Calculated properties

formula & symmetry & case & theory & remark & result & experiment \\
\hline
CsLaCl4 & R-3m, no. 166 & at 3 GPa & DFT-PBEsol & - & volume 29.5 Å³ per atom & - \\
ordered Sc0.5Ga0.5N & P-3m1, no. 164 & - & DFT (LDA) & - & volume 10.1 Å³ per atom & - \\
MnCoCr4O8 & F-43m, no. 216 & - & PBE+U & - & lattice constant a 8.530 Å & - \\
Na3ClI2 & P-3m1 & +1.5% biaxial strain in the (0001) plane & GW (G₀W₀@LDA) & - & calculated smallest direct gap 5.278 eV & - \\
PbCdSe2 & R-3m, no. 166 & - & PET-MAD-S 1.6 (machine-learned potential) & - & elastic constant C44 28.09 GPa; Poisson's ratio (Hill average) 0.319; longitudinal speed of sound in a polycrystal 3.423 km/s; transverse speed of sound in a polycrystal 1.766 km/s; elastic Debye temperature 198.6 K & - \\
Y2S2Te & I41md & - & revPBE & doubtful: it includes the strain energy of another functional's geometry & formation energy -1.55 eV per atom & - \\
WS2 & - & ultrathin sheet, uniaxial strain εyy = +1.5%, y in-plane and ⊥ shortest lattice vector & DFT-PBEsol & - & work function 5.58 eV & - \\
antiferroelectric orthorhombic PbHfO3 & - & uniaxial strain ε = +1% along [010] & DFT-PBE & doubtful & hole mass (harmonic mean over directions) 0.703 m_e & - \\
ordered Ga0.125Al0.875N & P4/mmm, no. 123 & - & HSE06@PBE & - & calculated smallest direct gap 4.605 eV & - \\
epsilon-Fe & - & uniaxial strain ε = +3% along [11-20] & DFT-PBEsol & doubtful & density of states within about 0.2 eV of the Fermi level 1.266 states/eV per atom; mean Fermi velocity 3.536 10⁵ m/s & - \\
GdScO3 & Pnma & +2% biaxial strain in the (001) plane & LAK & - & largest spin moment on one atom 6.708 μB & - \\
SiO2 & P3121, no. 152 & - & DFT (LDA) & - & calculated band gap 5.76 eV & band gap 9.0 eV (quartz, approximate) \\
ordered Hf0.25Ti0.25Zr0.5S2 & C222, no. 21 & +3% (100) biaxial strain & DFT-PBE & - & energy relative to the unstrained cell 7.946 meV/atom; mean in-plane stress, positive in tension 1.849 GPa & - \\
MgAl2O4 spinel & Fd-3m & -1.5% biaxial strain in the (001) plane, other dimensions held & DFT-PBEsol & - & lowest optical phonon at the zone centre (negative if imaginary) 252.9 cm⁻¹; mean electronic relative permittivity 3.058; long-wavelength refractive index (mean over directions) 1.749; birefringence (extraordinary less ordinary index) 0.003 & unstrained MgAl2O4 (Fd-3m): electronic permittivity 3 (from n squared), refractive index 1.718 (powder, at 589 nm, grain immersion) \\
β-Ge3N4 & P63/m & started as P63 & MACE-MPA-0 (machine-learned potential) & - & energy relative to the P63/m structure 0.00 meV/atom & - \\
EuPdCdZn & F-43m, no. 216 & - & DFT-PBEsol & - & volume 19.9 Å³ per atom & - \\
Lu3LaB & Pm-3m & - & DFT-PBE & - & density of states within about 0.2 eV of the Fermi level 1.195 states/eV per atom & - \\
Sr2NbAgO6 & Fm-3m, no. 225 & - & PBE+rVV10L & doubtful: it includes the strain energy of another functional's geometry & formation energy -2.13 eV per atom & - \\
In2GaBAs4 & I-4, no. 82 & - & PBE0@PBE & - & calculated band gap 1.69 eV & - \\
Si2CGe & P-4m2 & - & DFT-PBE & - & density of states within about 0.2 eV of the Fermi level 0.200 states/eV per atom & - \\
Ba2MnTaO6 & P4/mmm, no. 123 & - & revTPSS & doubtful: it includes the strain energy of another functional's geometry & formation energy -2.74 eV per atom & - \\
SnZrO3 & Pm-3m & on the lattice of PbZrO3 & DFT-PBE & - & hole mass (harmonic mean over directions) 0.408 m_e; shear modulus (Hill average) 73.16 GPa; Young's modulus (Hill average) 188.7 GPa; elastic constant C11 281.1 GPa; elastic constant C12 83.53 GPa & - \\
antiperovskite La3InN & Pm-3m & -2% biaxial strain in the (001) plane & MACE-MPA-0 (machine-learned potential) & - & energy relative to the unstrained cell 8.098 meV/atom; mean in-plane stress, positive in tension -2.510 GPa & - \\
MnCoPd3Pt3 & P-4m2, no. 115 & at the lattice parameters of MnCoPd3Ni3 & DFT-PBEsol & - & net magnetic moment 0.84 μB per atom & - \\